LDA+SOC predicts that rhombohedral COSe (R3m, #160) has a volume of 19.8 Å^3/atom.
PBEsol gives ScNbInC (P-3m1) a volume of 16.6 Å^3/atom.
PET-OMat-S (machine-learned potential) predicts that hexagonal tantalum vanadium silicide TaVSi (P$\bar{6}$2m, #189) has a volume of 14.8 Å^3/atom.
GFN1-xTB (tight binding) gives trigonal Ga$_4$NAs$_3$ (P3m1, #156) a volume of 21.2 Å^3/atom.
HSE06 predicts that trigonal intermetallic Pb$_7$Bi$_2$ (P$\bar{3}$1m, #162) has a volume of 31.1 Å^3/atom.
r2SCAN gives hexagonal intermetallic Sc$_3$Co$_2$Al$_4$ (P$\bar{6}$, #174) ((0001)-layered antiferromagnetic order) a volume of 16.5 Å^3/atom.
EAM (force field) gives monoclinic intermetallic Ti$_2$Pd$_7$ (C2/m, #12) a volume of 16.0 Å^3/atom.
r2SCAN+D3(BJ) gives SnO (Cmce) (at 2 GPa) a volume of 16.7 Å^3/atom. Experimentally, SnO (P4/nmm) at ambient pressure has a volume of 17.46 Å³/atom (diffraction).
PET-OMat-S (machine-learned potential) gives orthorhombic cesium neptunium silver sulfide CsNpAgS$_3$ (Cmcm, #63) (+1.2% (001) biaxial strain) a volume of 28.8 Å^3/atom. Experimentally, unstrained CsNpAgS3 (Cmcm) has a volume of 26.86 Å³/atom (100 K, diffraction).
rVV10 gives hexagonal Re$_3$Se$_2$Te$_4$ (P$\bar{6}$m2, #187) a volume of 25.8 Å^3/atom.
SevenNet-l3i5 (machine-learned potential) predicts that monoclinic CdLi$_2$SiSe$_3$Te (Cm, #8) (pressure: 0.5 GPa) has a volume of 25.8 Å^3/atom.
mBEEF predicts that LiNbO3 (R3m) has a volume of 12.5 Å^3/atom. Experiment gives LiNbO3 (R3c) a volume of 10.62 Å³/atom (293 K, diffraction).
HSE06 predicts that NbCo6Ag5 (Cmmm) (remark: doubtful) has a volume of 15.3 Å^3/atom.
r2SCAN predicts that Pd3Ag2Sn (Cmmm) has a volume of 16.5 Å^3/atom.
PBEsol predicts that tetragonal sodium manganese tin telluride Na$_2$MnSnTe$_4$ (P$\bar{4}$, #81) has a volume of 34.5 Å^3/atom.
HSE06 predicts that orthorhombic barium copper oxide BaCuO$_2$ (Cmmm, #65) (+1.6% strain applied along the [010] axis) has a volume of 15.4 Å^3/atom.
PBEsol predicts that hexagonal intermetallic Hf$_2$Sn (P6$_3$/mmc, #194) has a volume of 20.8 Å^3/atom.
PBEsol predicts that rhombohedral Sr$_2$PI (R$\bar{3}$m, #166) has a volume of 33.3 Å^3/atom.
PET-OMAD-S (machine-learned potential) gives orthorhombic intermetallic TaMo$_3$ (Immm, #71) (+2% strain applied along the [001] axis) a volume of 15.9 Å^3/atom.
PBEsol predicts that monoclinic rubidium chromium iodide RbCrI$_3$ (C2/m, #12) (non-spin-polarized) has a volume of 33.1 Å^3/atom. Measurements on RbCrI3 (C2) find a volume of 37.65 Å³/atom (diffraction).
PET-OMat-S (machine-learned potential) gives orthorhombic intermetallic Mn$_2$CuAu$_3$ (Cmmm, #65) (remark: doubtful: it relaxed to a cell whose proportions differ from the given one's by over 8%) a volume of 16.0 Å^3/atom.
r2SCAN gives hexagonal intermetallic LaNi$_2$Ga (P6$_3$/mmc, #194) a volume of 18.2 Å^3/atom.
PET-OMAD-S (machine-learned potential) gives monoclinic lead tin zinc sulfide Pb$_2$SnZnS$_4$ (Pm, #6) a volume of 26.9 Å^3/atom.
SevenNet-0 (machine-learned potential) predicts that triclinic copper zinc tin oxide Cu$_2$ZnSnO$_4$ (P1, #1) has a volume of 13.0 Å^3/atom.